First-principles data

Formula; Symmetry; System; Functional; Calculated band-gap energy [eV]; experiment
SnSiO4; Cmmm; -; PBE0; 4.8; -
tetragonal ordered Ge0.75Si0.25; No. 115; ε_[001] = +1%, uniaxial; r2SCAN meta-GGA; 0.5; -
rhombohedral ReAg2Cl6; No. 148; biaxially strained by -2.4% in the (0001) plane; rev-vdW-DF2; 0.5; -
hexagonal CuGaO2; No. 194; using the CuAlO2 cell parameters; HSE06 hybrid DFT; 2.9; unstrained CuGaO2 (delafossite): optical gap = 3.6 eV (direct absorption edge)
L10 MnGa; No. 123; -; DFT-LDA; 0.0; -
rhombohedral Li2TaNbO6; No. 146; -; GW (G₀W₀@PBE); 5.1; -
cubic BaTiO3; No. 221; under biaxial strain of -3% in the (111) plane, other dimensions fixed; GW (G₀W₀@PBE); 3.1; unstrained BaTiO3 (Pm-3m): band gap = 3.41 eV (thermal gap from high-temperature equilibrium conductivity (above 600 C), conductivity minimum vs PO2)
monoclinic Li3Cu4NbO8; No. 12; ε_[001] = -2.4%, uniaxial; DFT (PBEsol); 0.0; -
hexagonal Ni; No. 194; P63/mmc starting geometry; DFT-LDA; 0.0; Ni (Fm-3m): band gap = 0 eV (a metal, no gap)
orthorhombic In3AlN3Sb; No. 25; under +3.6% shear between [100] and [001]; DFT (PBE); 0.0; -
rhombohedral Y2Sc5N7; No. 166; -; r2SCAN meta-GGA; 0.3; -
HfGeO4; R-3m; -; r2SCAN meta-GGA; 2.1; -
TiRuIrAl; P4mm; -; HSE06 hybrid DFT; 0.0; -
3C-SiC; F-43m; -; GW (G₀W₀@LDA); 2.3; band gap = 2.3 eV
tetragonal WCrCN; No. 119; at p = 6 GPa; DFT-LDA; 0.0; -
cubic ZnTe; No. 216; -; GW (G₀W₀@PBE); 2.1; band gap = 2.25 eV (sphalerite, at Γ)